Calculated properties

We ran DFT-PBEsol on C<sub>N</sub> (next to 1 Si) in rhombohedral ZrGe<sub>3</sub>Si<sub>2</sub>N<sub>8</sub> (space group #166) (1 in 16) and found that its unit-cell parameter a is 5.898 angstrom, its unit-cell edge length c is 14.17 angstrom, its average distance from the impurity site to its closest neighbour is 1.858 angstrom and its relative change in mean atomic volume is 0.766 %. We ran DFT-PBEsol on Sb substituting for P in SrCo2P2 (space group I4/mmm) (25% Sb) and found that its unit-cell parameter a is 3.841 angstrom, its unit-cell edge length c is 11.70 angstrom, its average nearest-neighbor distance at the 4-coordinate dopant site is 2.466 angstrom and its relative change in mean atomic volume is 8.596 %. We ran PBE+D3(BJ) on PtSTe (space group P3m1) and found that its unit-cell parameter a is 3.838 angstrom and its unit-cell edge length c is 4.729 angstrom. We ran DFT-PBE on Ga<sub>Si</sub> (site 4 of 4) in triclinic SiO<sub>2</sub> (space group #1) (1 in 8) and found that its unit-cell parameter a is 5.060 angstrom, its cell parameter along the b axis is 7.248 angstrom, its unit-cell edge length c is 7.256 angstrom, its average nearest-neighbor distance at the 4-coordinate dopant site is 1.844 angstrom and its relative change in mean atomic volume is 2.570 %. When CuPt-ordered InGaSb<sub>2</sub> (under -1.5% of biaxial strain in the (0001) plane ({111} on the underlying cubic axes)) is calculated with DFT-PBEsol, the unit-cell parameter a is 4.400 angstrom and the unit-cell edge length c is 22.13 angstrom. When Pb5S4Te (space group C2/m) is calculated with DFT-PBE, the unit-cell parameter a is 14.30 angstrom, the cell parameter along the b axis is 4.317 angstrom, the unit-cell edge length c is 10.62 angstrom, the density is 7.518 g/cm^3, the average nearest-neighbour interatomic distance is 2.985 angstrom and the β (conventional cell) is 119.5 degrees. We ran PBE+D3(BJ) on Sn<sub>Ga</sub> (next to 1 Ga and 3 Se) in hexagonal Ga<sub>2</sub>SeS (space group #187) (1 in 16) and found that its unit-cell parameter a is 3.717 angstrom, its unit-cell edge length c is 15.62 angstrom, its average nearest-neighbor distance at the 4-coordinate dopant site is 2.634 angstrom and its relative change in mean atomic volume is 1.034 %. We ran DFT-PBEsol on Te<sub>Sb</sub> (next to 2 Al and 2 Ga) in orthorhombic Ga<sub>2</sub>AlAsSb<sub>2</sub> (space group #36) (12.5% Te) and found that its unit-cell parameter a is 4.286 angstrom, its cell parameter along the b axis is 21.83 angstrom, its unit-cell edge length c is 6.919 angstrom, its average nearest-neighbor distance at the 4-coordinate dopant site is 2.730 angstrom and its relative change in mean atomic volume is 0.847 %. We ran rev-vdW-DF2 on trigonal HfZrS<sub>4</sub> (space group #164) and found that its unit-cell parameter a is 3.634 angstrom and its unit-cell edge length c is 11.63 angstrom. We ran DFT-PBEsol on rhombohedral LiAgCl<sub>2</sub> (space group #160) and found that its unit-cell parameter a is 4.003 angstrom, its unit-cell edge length c is 19.78 angstrom, its density is 3.371 g/cm^3, its average nearest-neighbour interatomic distance is 2.407 angstrom and its closest atom–atom distance is 2.363 angstrom. When a two-dimensional crystal of BiSbSTe<sub>2</sub> is calculated with DFT-PBE, the unit-cell parameter a is 4.232 angstrom, the cell parameter along the b axis is 7.344 angstrom and the separation of the outermost nuclei along the surface normal is 7.026 angstrom. We ran DFT-PBE on HfNbCN (space group P4/mmm) and found that its unit-cell parameter a is 3.180 angstrom and its unit-cell edge length c is 4.551 angstrom. We ran DFT-PBE on tetragonal WSi<sub>2</sub> and found that its unit-cell parameter a is 3.232 angstrom, its unit-cell edge length c is 7.875 angstrom, its density is 9.690 g/cm^3, its average nearest-neighbour interatomic distance is 2.614 angstrom and its average bond length from Si to its 10 closest atoms is 2.634 angstrom. When it is measured, a = 3.21, c = 7.88 Å (tetragonal) and the density is 9870 kg/m³ (C11b). We ran PBE+D3(BJ) on tsumoite (BiTe) and found that its unit-cell parameter a is 4.419 angstrom and its unit-cell edge length c is 23.90 angstrom. In experiments on it, a = 6.47 Å (298 K). When trigonal TaMoN<sub>2</sub> (space group #156) is calculated with DFT-PBEsol, the unit-cell parameter a is 3.074 angstrom, the unit-cell edge length c is 6.014 angstrom, the density is 10.29 g/cm^3, the average nearest-neighbour interatomic distance is 1.958 angstrom and the closest atom–atom distance is 1.950 angstrom. We ran DFT-PBEsol on rhombohedral In<sub>3</sub>Ga<sub>2</sub>P<sub>3</sub>As<sub>2</sub> (space group #160) and found that its unit-cell parameter a is 4.092 angstrom, its unit-cell edge length c is 50.30 angstrom, its density is 4.962 g/cm^3, its average nearest-neighbour interatomic distance is 2.488 angstrom and its closest atom–atom distance is 2.440 angstrom. We ran DFT-PBE on a (001)-oriented film of Ni<sub>2</sub>GeSi (about 12 Å thick (on the ordered crystal's own axes)) and found that its unit-cell parameter a is 3.403 angstrom, its cell parameter along the b axis is 5.293 angstrom, its average nearest-neighbour interatomic distance is 2.313 angstrom and its separation of the outermost nuclei along the surface normal is 10.46 angstrom. We ran DFT-PBEsol on Bi substituting for Sb in marcasite-type RuSb2 (space group Pnnm) (1 in 16) and found that its unit-cell parameter a is 5.970 angstrom, its cell parameter along the b axis is 6.679 angstrom, its unit-cell edge length c is 3.183 angstrom, its average nearest-neighbor distance at the 6-coordinate dopant site is 2.906 angstrom and its relative change in mean atomic volume is 0.736 %. When trigonal HfZrS<sub>3</sub>Se (space group #156) is calculated with r²SCAN+D3(BJ), the unit-cell parameter a is 3.673 angstrom and the unit-cell edge length c is 11.89 angstrom. We ran DFT-PBE on Ta substituting for Ti in TiCrCo4 (space group F-43m) (1 in 4) and found that its unit-cell parameter a is 6.621 angstrom, its average nearest-neighbor distance at the 16-coordinate dopant site is 2.781 angstrom and its relative change in mean atomic volume is 0.224 %. When hexagonal TiTaSi<sub>2</sub> (space group #187) is calculated with DFT-PBEsol, the unit-cell parameter a is 2.910 angstrom, the unit-cell edge length c is 8.272 angstrom, the density is 7.803 g/cm^3, the average nearest-neighbour interatomic distance is 2.650 angstrom and the closest atom–atom distance is 2.636 angstrom. When InGa3N4 (space group P63mc) is calculated with DFT (r2SCAN), the unit-cell parameter a is 6.547 angstrom and the unit-cell edge length c is 5.317 angstrom. We ran DFT-PBE on beta-Mn<sub>2</sub>V<sub>2</sub>O<sub>7</sub> (space group #12) and found that its unit-cell parameter a is 6.414 angstrom, its cell parameter along the b axis is 8.762 angstrom, its unit-cell edge length c is 5.061 angstrom and its β (conventional cell) is 102.3 degrees. When Mn2V2O7 (C2/m) is measured, a = 6.71, b = 8.726, c = 4.97 Å (on the paper's own axes). We ran DFT-PBEsol on Mo<sub>W</sub> (next to 10 Si) in orthorhombic W<sub>2</sub>GeSi<sub>3</sub> (space group #65) (1 in 8) and found that its unit-cell parameter a is 6.459 angstrom, its cell parameter along the b axis is 15.81 angstrom, its unit-cell edge length c is 3.227 angstrom, its average nearest-neighbor distance at the 10-coordinate dopant site is 2.611 angstrom and its relative change in mean atomic volume is -0.068 %.